First-principles data

## TaWMo, (010) slab, ~14 Å thick, indexed on the ordered crystal's axes, outermost Mo replaced by Ru
PBE results
mean NN distance: 2.681 Å
distance between the outermost atomic planes: 11.10 Å
nearest-neighbor distance between a substituted site and the rest of the film: 2.626 Å

## Ti2NbN3(001) surface [I4/mmm, tetragonal], 19.4 Å thick layer
PBE results
near-Fermi-level density of states (DOS, window half-width ≈ 0.2 eV): 0.448 states/eV per atom

## B1 CeTe
PBEsol results
near-Fermi-level density of states (DOS, window half-width ≈ 0.2 eV): 3.831 states/eV per atom
degree of spin polarisation around E_F: 73.97 %
maximum local spin moment: 0.777 μ_B
experimental value: ordered moment 0.3 μB (for Ce)

## Ni2TlS2, (101) slab, thickness ≈ 7 Å, Se substituted for the outermost S
r2SCAN+rVV10 results
work function φ: 4.5 eV

## TlGaSSe, neutral antisite Tl on the Ga sublattice in a sheet, 36-atom supercell
SCAN results
remark: doubtful
electron affinity: 4.9 eV

## Cd3ZnSe2S2 [Pmm2, orthorhombic]
PBE results
heat of formation: -0.7 eV per atom

## β-NaFeO2-type ZnGeN2(010) surface, 13.0 Å thick layer
PBEsol results
electron affinity: 4.5 eV

## HfSn2Se6 [C2/m], neutral Se interstitial, 27-atom cell, from the pure elements
r²SCAN results
remark: doubtful: it includes the strain energy of another functional's geometry
defect formation enthalpy ΔH_f: 1.6 eV

## arsenopyrite (FeAsS)
PBEsol results
calculated VBM–CBM gap: 0.8 eV
experimental value: band gap 0.78 eV

## rhombohedral NaNbO3(11-20) surface [R3c, rhombohedral], 10.8 Å thick layer
PBE results
electron affinity: 3.9 eV

## zinc-blende AlAs [F-43m], (110) surface, 10.1 Å film
r²SCAN results
electron affinity: 4.5 eV
experimental value: AlAs (F-43m): electron affinity 3.5 eV (300 K)

## CdZnSSe(010) surface [Pmc21, orthorhombic], 7.0 Å thick layer
PBEsol results
surface energy γ: 0.4 J m-2